Calculated properties

SnO doped to 10^20.1 cm⁻³ with potassium, grown at 400 °C in 10^−2.5 bar of hydrogen with the anion chemical potential a fraction 1 of the way from the anion-poor to the anion-rich limit, and subsequently annealed at 275 °C
functional: VASP (PBEsol with hybrid band edges)
remark: hydrogen from H2 or its compound with the anion, whichever gives it the lower chemical potential
log₁₀ of the hole density in cm⁻³: 20.10
base-10 logarithm of the compensating charge per cubic centimeter: 17.37
log₁₀ of the solubility C_sol in cm⁻³: 17.17
dopant chemical potential relative to saturation: 0.619 eV

NaScPd2 (Fm-3m), (110) surface
functional: PBE
γ_surf: 0.71 J/m2

BaHF (F-43m)
functional: vdW-DF-cx
E_form: -2.25 eV per atom

As-doped CdTe (10^17.4 cm⁻³) grown at 420 °C with an anion share of 0.2
functional: our DFT code (r2SCAN)
log₁₀ of the hole density in cm⁻³: 17.32
acceptor level EA: 0.0518 eV
log₁₀ of the solubility C_sol in cm⁻³: 18.84
dopant chemical potential relative to saturation: -0.388 eV

CsLaS2 (R-3m)
functional: r2SCAN+rVV10
E_form: -2.20 eV per atom

LuCoIr2B2 (Cmmm), (021) surface, no spin
functional: r²SCAN
γ_surf: 2.26 J/m2

SrPd (Pm-3m), (210) surface
functional: r2SCAN+rVV10
remark: perhaps lowered by a distortion
γ_surf: 0.85 J/m2

RbLaPt₄ (Pmma)
functional: r2SCAN+rVV10
E_form: -0.72 eV per atom

SmAgSe₂ (P-42₁m)
functional: r2SCAN+rVV10
remark: 4f moments left out
magnetic moment: 0.00 μB/atom

surface of HO–Si–Si(O)–SH dimers at a strain of +0.5%
functional: r2SCAN ΔSCF with a full core hole
O 1s XPS peak shift: -0.07 eV
right-atom Si 2p BE shift: 1.04 eV

TlCaI₃ (Pnma)
functional: an estimate of Ce³⁺'s light (PBEsol ΔSCF and a learned potential's force constants, scaled to measurement)
estimated Ce³⁺ 5d→4f emission energy: 3.06 eV

CsRh₂P₂ (I4/mmm)
functional: PBE
crystal density: 5.86 g/cc
ΔE vs. competing phases: -139 meV per atom
cohesive energy: 4.59 eV per atom
DOS at EF: 0.30 per eV per atom

impurity atom of tin in the Al₁₈Ga₃₀N₄₈ lattice
functional: VASP (PBEsol, Makov-Payne)
depth of the (+1/−1) charge-state transition level: -0.545 eV
defect correlation energy U: 1.17 eV
optical ionization energy E_opt: -0.0537 eV

La₂Fe (110) (P4₂/mnm), spin-unpolarized
functional: PBE
γ_surf: 0.64 J/m2

Ag₂ZnBr₄ (Fddd)
functional: r2SCAN+D4
magnetic moment: 0.00 μB/atom

Ga₃InPAs₃ grown anion-first on GaAs that is strained by +0%
functional: our DFT code (LDA)
remark: positive if it keeps its carrier in the second material
ΔEc: -0.0372 eV

Bi₂ZrO₄Cl₂ (I4/mmm)
functional: HSE06
theoretical bandgap energy: 3.44 eV

ZnAlF₅ (C2/c)
functional: r²SCAN
theoretical bandgap energy: 6.23 eV

Ag₃Cu/Pd(111) at 100 °C
functional: VASP (RPBE)
εd − EF: -3.63 eV
minimum energy change for swapping with a second-layer atom: -0.21 eV
C–O stretching frequency of atop CO: 2020 cm-1
desorption temperature: 145 K

Y₂MgNi₂ (301) (P4/mbm), spin-unpolarized
functional: r²SCAN
workfunction: 3.16 eV

BiRhTe (Pc)
functional: r2SCAN+rVV10
E_form: -0.36 eV per atom

OV⁰ in 3C-SiC (3% ¹³C, 1% ²⁹Si) at strain ε = (−1%, −1%, 0%)
functional: our DFT code (PBE, 216 sites) and PyCCE
nuclear memories per centre: 0.483
Ramsey dephasing time: 1.25 µs
T2^Hahn: 1.30 ms

RbMgCl3 (Pm-3m)
functional: r²SCAN
theoretical Eg^dir: 5.57 eV

BaTh₃Ag₂Ge₄ (R-3m)
functional: r²SCAN
magnetic moment: 0.00 μB/atom